DFT results

compound & symmetry & case & method & calculated band-gap energy [eV] & experiment \\
\hline
orthorhombic InGaPSb & No. 31 & - & GGA-PBEsol & 0.00 & - \\
monoclinic BaScGa$_{8}$ & No. 12 & - & SCAN & 0.00 & - \\
rhombohedral cadmium(II) chloride & No. 166 & - & DFT-LDA & 3.07 & band gap = 6.4 eV (single crystal, near-normal-incidence reflectance) \\
PbTiO2Te & I4mm & at 5 GPa & PBE+SOC & 0.00 & - \\
rhombohedral Sc$_{3}$AlN$_{4}$ & No. 166 & under uniaxial strain of -1.5% in the [11-20] direction & GGA-PBE & 0.25 & - \\
hexagonal In$_{2}$Bi & No. 191 & - & GGA-PBEsol & 0.00 & - \\
monoclinic CaMnSSe & No. 8 & under uniaxial strain of +0.8% in the [100] direction & AM05 & 0.51 & - \\
orthorhombic TaNbVN$_{3}$ & No. 38 & - & SCAN & 0.00 & - \\